How well do first-principles methods describe Nb2O5 (C2/m)?

Highest zone-center phonon (calculated without LO-TO splitting). Experiment gives 995 cm⁻¹ (N, 298 K). Calculations give 949.8 cm⁻¹ with DFT (PBEsol), 968 cm⁻¹ with r2SCAN meta-GGA and 974.7 cm⁻¹ with r²SCAN+D3(BJ).

Volume. Measurements give 14.64 Å³/atom (diffraction). Calculations give 13.04 Å³/atom with r²SCAN+rVV10, 16.85 Å³/atom with vdW-DF3-opt2, 17.68 Å³/atom with DFT (PBEsol), 17.34 Å³/atom with PET-MAD-S 1.6 (machine-learned potential), 16.71 Å³/atom with r²SCAN+D3(BJ) and 17.37 Å³/atom with r2SCAN meta-GGA.